Calculated properties

α-Na2Cr2O7 (space group P-1), S substituting for O (site 1 of 7), 1 in 28
functional: HSE06
cell parameter a: 7.332 Å
b: 6.989 Å
unit cell dimension c: 7.582 Å
average distance from the dopant atom to the nearest neighboring atom: 2.038 Å
volume change per atom: 5.118 %

CsK2OsO4 (space group I-4m2)
functional: MACE-MPA-0 (machine-learned potential)
Hill shear modulus: 9.08 GPa
modulus of elasticity (Hill average): 24.79 GPa
elastic constant C11: 52.14 GPa
elastic constant C12: 48.29 GPa
elastic constant C13: 20.49 GPa
elastic constant C33: 28.38 GPa

Sc₅SiSe₄ (space group I4/m)
functional: r2SCAN
cell parameter a: 8.668 Å
unit cell dimension c: 5.451 Å
density ρ: 4.612 g/cm³
average distance from each atom to its closest neighbor: 2.667 Å
mean separation ⟨d⟩ between selenium and its 6 closest neighbors: 2.761 Å

ZnCr₂Se₄ (space group Fd3̄m)
functional: LDA
volume per atom: 19.5 Å³/atom

Y₃Au₂Al (space group P4/mmm)
functional: PET-MAD-S 1.6 (machine-learned potential)
elastic constant C44: 36.30 GPa
ν_VRH: 0.313
v_L (polycrystal): 3.843 km s⁻¹
transverse sound velocity v_t of the polycrystalline aggregate: 2.006 km s⁻¹
θ_D from elastic constants: 234.1 K

IrPt2B2 (space group C2/m)
functional: HSE06
calculated bandgap energy: 0.00 eV

K₃Ag₃Sb₂ (space group R3̄m)
functional: HSE06
calculated largest gap near E_F: 1.744 eV
calculated E_gap (HOMO-LUMO): 1.744 eV

MoRu₄Al₃ (space group I4/mmm), (100) face, t_film = 4.2 Å
functional: HSE06
remark: doubtful: it includes the strain energy of another functional's geometry
γ_surf: 2.75 J m⁻²

CdI2-type HfS₂
functional: HSE06+D3(BJ)
calculated largest gap near E_F: 1.553 eV
calculated E_gap (HOMO-LUMO): 1.553 eV
experimental value: band gap = 1.99 eV (1T, CdI2-type, 300 K, optical absorption)

CaIr₂RhAl₄ (space group R3̄m)
functional: HSE06
DOS within ~0.2 eV of E_F: 0.108 states/eV per atom

Ba₂Sr₂P₂O (space group I4/mmm)
functional: LDA
formation energy per atom: -1.71 eV atom⁻¹

Sb₂SSe₂ (space group Cm)
functional: LDA
Hill shear modulus: 30.87 GPa
modulus of elasticity (Hill average): 76.48 GPa
ν_VRH: 0.239

CaNiGa₂ (space group Cmcm), (110) face, t_film = 11.2 Å
functional: vdW-DF
work function φ: 4.16 eV

CaCu2Zn2 (space group I4/mmm)
functional: r2SCAN
cell parameter a: 4.149 Å
unit cell dimension c: 20.14 Å
density ρ: 5.707 g/cm³
average distance from each atom to its closest neighbor: 2.581 Å
minimum nearest-neighbour distance: 2.423 Å

Sc₈AgAu₃Hg₂Al₂ (space group Cm)
functional: r2SCAN
volume per atom: 20.1 Å³/atom

LaO, (110) film, about 10 Å thick, with Nd for the outermost La
functional: PBEsol
net spin moment: 0.47 μB per atom

FeNiZn₂ (space group P4mm), substitutional Os on the Fe site, substituted fraction x = 1/8
functional: r2SCAN
cell parameter a: 2.627 Å
unit cell dimension c: 7.205 Å
avg. dopant–NN distance (12 neighbors): 2.593 Å
volume change per atom: 0.523 %

Cd₃Zn₄O₇ (space group Cm), neutral Cd-site vacancy (site 1 of 3), supercell of 28 atoms
functional: r2SCAN+D3(BJ)-ATM
M_tot per cell: 1.982 Bohr magnetons
largest atomic spin magnetic moment: 0.435 Bohr magnetons

VNbCSn (space group P6̄m2), (112̄0) face, t_film = 7.9 Å
functional: HSE06
DOS within ~0.2 eV of E_F: 0.471 states/eV per atom

TiCoGe (space group P6₃mc), (101̄0) face, t_film = 13.7 Å
functional: vdW-DF3-opt1
DOS within ~0.2 eV of E_F: 1.017 states/eV per atom

Ti₃NbSi₂ (space group Fmm2)
functional: mBEEF
volume per atom: 15.4 Å³/atom

NaBeSb (space group P6₃/mmc), (112̄0) face, t_film = 8.3 Å
functional: r2SCAN
ionization potential (IP): 4.78 eV

W₂Mo (space group I4/mmm), (110) face, t_film = 11.1 Å
functional: r2SCAN+SOC
DOS within ~0.2 eV of E_F: 0.690 states/eV per atom

NiPo (space group P6₃/mmc)
functional: PBEsol
remark: without LO-TO splitting
highest phonon wavenumber at q = 0 (without LO–TO splitting): 192 cm-1